Computed values

When cubic CdAl3N (space group Pm-3m) is calculated with MACE-MPA-0 (machine-learned potential), the lowest zone-center optical phonon frequency (negative if imaginary) is 150.0 cm^-1.

When tetragonal Ca2La4Mn2ON (space group I4/mmm) is calculated with PET-OMat-S (machine-learned potential), the mean atomic volume is 25.8 Å³/atom.

When cubic Cd4SeO3 (space group P-43m) is calculated with PET-OMat-S (machine-learned potential), the arithmetic mean of the Voigt and Reuss shear moduli is 15.18 GPa, the polycrystalline Young's modulus (Hill) is 42.65 GPa, the maximum zone-centre phonon frequency ω_max of the modelled cell is 385.4 cm^-1, the mixing energy relative to CdSe and CdO in the F-43m structure is 76.50 meV atom⁻¹, the ν_H is 0.405 and the v_L (polycrystal) is 3.946 km s⁻¹.

We ran PBEsol+SOC on rhombohedral CsFeF6 (space group R-3m) and found that its net magnetization is 0.37 μB/atom.

When rhombohedral PtNi (space group R-3m) is calculated with MEAM (force field), the lowest zone-center optical phonon frequency (negative if imaginary) is 137.9 cm^-1.

We ran HSE on monoclinic ordered PbS0.75Se0.25 (space group C2/m) (remark: doubtful) and found that its electron effective mass m* is 0.16 mₑ.

We ran r²SCAN on Ga7NAs6 (space group R3m) and found that its heat of formation is -0.33 eV atom⁻¹.

We ran r²SCAN on rhombohedral Mo2Ru4AgAl (space group R-3m) (-3.6% uniaxial strain along [0001]) and found that its electronic density of states near the Fermi level (within about 0.2 eV) is 0.285 states/eV per atom, its strain energy per atom is 19.71 meV atom⁻¹ and its σ_uniaxial (tensile > 0) is -12.71 GPa.

When BSeF (space group Amm2) is calculated with PET-MAD-S 1.6+D3(BJ) (machine-learned potential), the heat of formation is -1.37 eV atom⁻¹.

When orthorhombic MoPt2 (space group Immm) (-3% uniaxial strain along [010]) is calculated with PET-OMAD-S (machine-learned potential), the mean atomic volume is 14.8 Å³/atom. In experiments on unstrained MoPt2 (Immm), the volume is 14.77 Å³/atom (diffraction).

We ran r²SCAN on orthorhombic SrCa3Te2S2 (space group Cmmm) (+1.5% biaxial strain in the (001) plane) and found that its strain energy per atom is 3.781 meV atom⁻¹ and its avg. in-plane stress (+ = tension) is 1.355 GPa.

When rhombohedral Ag3TaSSe3 (space group R3m) (-2.25% biaxial strain in the (0001) plane, other dimensions held) is calculated with GGA-PBEsol (remark: doubtful: two programs disagree under PBEsol), the birefringence Δn (n_e − n_o) is 0.045.

When tetragonal ordered Ga0.5Al0.5P (space group P-4m2) (-1.6% biaxial strain in the (110) plane) is calculated with PET-OMat-S (machine-learned potential), the orientation-averaged phonon thermal conductivity at room temperature is 39.75 W/mK, the basal-plane (⊥ c) lattice thermal conductivity at room temperature is 45.02 W/mK, the κ_ph ∥ c at room temperature is 29.20 W/mK and the directionally averaged lattice thermal conductivity at room temperature without isotope scattering is 40.83 W/mK.

When tetragonal Sc3ZnAl2 (space group P4/mmm) (+3% biaxial strain in the (110) plane) is calculated with GGA-PBEsol, the electronic density of states near the Fermi level (within about 0.2 eV) is 0.592 states/eV per atom, the strain energy per atom is 18.44 meV atom⁻¹ and the avg. in-plane stress (+ = tension) is 5.020 GPa.

When orthorhombic Mg3La2Ag (space group Pmm2) is calculated with r²SCAN, the electronic density of states near the Fermi level (within about 0.4 eV) is 0.777 states/eV per atom.

When wurtzite cadmium(II) selenide (+3.38% shear strain between [1-100] and [0001]) is calculated with r2SCANh, the computed electronic band gap is 1.59 eV. As measured, unstrained CdSe (hexagonal, P63mc) has a band gap of 1.7 eV.